Calculated properties

PET-OMat-S (machine-learned potential) gives Al<sub>2</sub>Ti (space group Fm-3m, #225) a mean atomic volume of 19.9 Å³ per atom. Experiment gives Al2Ti (Cmmm) a volume of 16.09 Å³/atom (diffraction).